DFT results

At the DFT (PBEsol) level, Pb2HfZrO6 (P4/mmm, tetragonal) shows a cell volume per atom of 14 Å³/atom.

According to DFT (PBE), Sr2IrPdO6 (I4/m, tetragonal) has a cell volume per atom of 13 Å³/atom.

Measurements on unstrained Li2Ga (Cmcm) find a volume of 15.83 Å³/atom (diffraction). According to PET-OMat-S (machine-learned potential), Li2Ga (Cmcm, orthorhombic) ((010) biaxial strain, ε = +0.5%) has a cell volume per atom of 16 Å³/atom.

At the DFT (PBE) level, GdCuSb (P6_3/mmc, hexagonal) shows a cell volume per atom of 23 Å³/atom.

According to SevenNet-l3i5 (machine-learned potential), LaZrNO2 (Pmma) (at 2.5 GPa) has a cell volume per atom of 15 Å³/atom.

According to DFT (PBEsol), Ta2Nb2As4SbP3 (Cm, monoclinic) has a cell volume per atom of 18 Å³/atom.

According to MACE-MPA-0 (machine-learned potential), rocksalt CsBr (Fm-3m, cubic) has a cell volume per atom of 49 Å³/atom.

According to DFT (PBEsol), HfTiGe2 (Cmmm, orthorhombic) ((100) biaxial strain, ε = +2.25%) has a cell volume per atom of 17 Å³/atom.

At the PET-OMat-S (machine-learned potential) level, BaTi2HfO6 (R32, rhombohedral) (9 GPa) shows a cell volume per atom of 12 Å³/atom.

At the DFT (PBE) level, CaVCo3B (P6/mmm, hexagonal) shows a cell volume per atom of 13 Å³/atom.

At the EAM (force field) level, MoCoAl10 (R-3, rhombohedral) ((0001) biaxial strain, ε = +1.6%) (remark: doubtful: it relaxed to a cell whose proportions differ from the given one's by over 8%) shows a cell volume per atom of 17 Å³/atom.

In experiments on HfO2 (P21/c), the volume is 11.53 Å³/atom (diffraction). According to PET-MAD-S 1.6 (machine-learned potential), t-HfO2 has a cell volume per atom of 11 Å³/atom.